Simulation summary

MACE-MPA-0 (machine-learned potential) run on YInGa2O6 in No. 146 finished: Hill-averaged shear modulus G_H = 60.77 GPa, E_VRH = 161.9 GPa, elastic stiffness coefficient c11 = 270.4 GPa, elastic stiffness coefficient c12 = 139.1 GPa, elastic stiffness coefficient c13 = 98.87 GPa, elastic stiffness coefficient c33 = 242.2 GPa
PBEsol run on cubic perovskite lead metastannate in No. 221 finished: volume = 13.9 Å^3/atom; vs measured: PbSnO3 (Fd-3m): volume = 15.39 Å³/atom (diffraction)
PBE0 run on potassium fluoride (KF) in No. 225, +2.4% equibiaxial strain in (111) finished: calculated E_gap = 8.58 eV; vs measured: unstrained KF (rock-salt, Fm-3m): band gap = 11.0 eV (approximate)
PBE+D3(BJ) run on SnGeSi2O8 in C2 finished: electron effective mass m* = 0.56 m_e
MS2 run on WHfS2Te2 in No. 187, +1% equibiaxial strain in (0001) finished: density of states N(E) averaged over approximately E_F ± 0.2 eV = 0.304 states/eV per atom
PET-MAD-S 1.6 (machine-learned potential) run on HfPtSi in Pnma finished: Hill-averaged shear modulus G_H = 84.83 GPa, E_VRH = 219.5 GPa
PBE run on Cd2SSe in No. 6 finished: electron effective mass m* = 0.09 m_e
PET-MAD-S 1.6 (machine-learned potential) run on hafnium zirconate (HfZrO4) in No. 115, +2.4% [001] uniaxial strain finished: volume = 11.4 Å^3/atom
PBEsol run on Ag2MgC2O6 in No. 148, in the unit cell of Na2MgC2O6 finished: average nearest-neighbour interatomic distance = 1.549 angstrom, Ag-site bond length averaged over the 6 nearest neighbours = 2.481 angstrom
PET-OMat-S (machine-learned potential) run on TaTiS2Se2 in P3m1 (remark: doubtful: it includes the strain energy of another functional's geometry) finished: ΔH_f = -0.99 eV/atom
PBEsol run on Cu2Co2AsSb in No. 99, +1.5% [110] uniaxial strain finished: density of states N(E) averaged over approximately E_F ± 0.2 eV = 0.845 states/eV per atom, electron spin polarization in an energy window around E_F = 4.66 %, largest atomic spin magnetic moment = 0.059 Bohr magnetons
PBE run on Ta2AsP in Imm2, +0.75% uniaxial strain along [100] finished: longest center-to-vertex distance in the As coordination polyhedron = 2.624 angstrom, mean lateral strain ε_lat = -0.236 %
MACE-MPA-0 (machine-learned potential) run on Nb3TiO8 in No. 10, +1.5% [001] uniaxial strain finished: volume = 11.9 Å^3/atom
PBEsol run on CaPd5 in No. 191, +0.8% equibiaxial strain in (0001) finished: density of states N(E) averaged over approximately E_F ± 0.2 eV = 0.852 states/eV per atom, strain energy per atom = 1.492 meV/atom, ⟨σ_∥⟩ (tension positive) = 1.742 GPa
optB88-vdW run on Bi3Sb in Cm finished: volume = 37.1 Å^3/atom
PET-MAD-S 1.6+D3(BJ) (machine-learned potential) run on Be2Zn3S4Se in No. 160 finished: volume = 17.8 Å^3/atom